1. (110)-oriented 3C-silicon carbide surface (space group F-43m), film thickness: 10.9 Å, termination: H: HSE06@PBE computed smallest direct gap 2.843 eV [measured: bulk SiC (cubic, F-43m): smallest direct gap = 6.0 eV (300 K)]
2. CdHgCl₄ (space group C2/m), isolated sheet, thickness of 2 layers: HSEsol computed smallest direct gap 3.756 eV
3. (001)-oriented rock-salt tin monotelluride surface, thickness t = 12.8 Å: HSEsol (remark: doubtful: the step to a band edge, which was taken from another method's bands, may not hold here) computed smallest direct gap 0.864 eV [measured: bulk SnTe (Fm-3m): band gap = 0.2 eV]
4. (10-10)-oriented wurtzite indium(III) nitride surface (space group P6₃mc), thickness t = 15.3 Å: PBE computed smallest direct gap 0.250 eV [measured: bulk InN (wurtzite, P63mc): band gap = 0.7 eV (298 K, approximate)]
5. α-GeTe (space group R3m), (11-20) surface, 4.2 Å film: PBEsol computed smallest direct gap 0.802 eV
6. Cd2SeTe (space group R3m): optB88-vdW (remark: doubtful: the gap is so narrow that the bands may be crossed or inverted) computed smallest direct gap 0.118 eV
7. InGaPAs (space group Pmn2₁): HSE06@PBE computed smallest direct gap 0.929 eV
8. Sn₂SSe₃ (space group Pm), isolated sheet, thickness of 2 layers: PBE0@PBE computed smallest direct gap 2.159 eV
9. (001)-oriented clinoenstatite-type magnesium metagermanate surface, thickness t = 7.6 Å: PBE0@PBE computed smallest direct gap 4.472 eV [measured: bulk MgGeO3 (Pbca): optical gap = 5.68 eV (polycrystal, 295 K, diffuse reflectance)]
10. AlBN2 (space group Pmc21), (010) surface, 10.1 Å film: vdW-DF computed smallest direct gap 2.272 eV
11. m-zirconium oxide: HSE06@PBE computed smallest direct gap 5.661 eV [measured: smallest direct gap = 5.3 eV (monoclinic, electron energy loss spectroscopy)]
12. (010)-oriented In₂GaAlN₄ surface (space group Cm), thickness t = 8.4 Å: HSE06@PBE computed smallest direct gap 1.819 eV
13. SiGe₅C₆ (space group P31m): PBEsol computed smallest direct gap 0.538 eV
14. GaTe (space group R3m), sheet, 2 layers: HSE06@PBE computed smallest direct gap 1.891 eV [measured: GaTe (P63/mmc): smallest direct gap = 1.45 eV (film, optical transmission)]
15. Al₅PAs₃Sb (space group Imm2): HSE06 computed smallest direct gap 1.800 eV
16. Mg2AsI (space group R3m), (11-20) surface, 4.4 Å film: PBEsol computed smallest direct gap 2.133 eV